DFT results

With HISS, we obtain for UAu2 (P6/mmm) (remark: not the ground state; doubtful: it relaxed to a cell whose proportions differ from the given one's by over 8%) an average DOS within approximately ±0.2 eV of the Fermi level of 0.410 states/eV per atom, a spin polarization near E_F of 8.68 % and a maximum spin magnetic moment on a single atom of 2.143 μ_B. Experimentally, UAu2 (P6/mmm) has an ordered moment of 1 μB (for U, 2 K, magnetometry and neutron diffraction).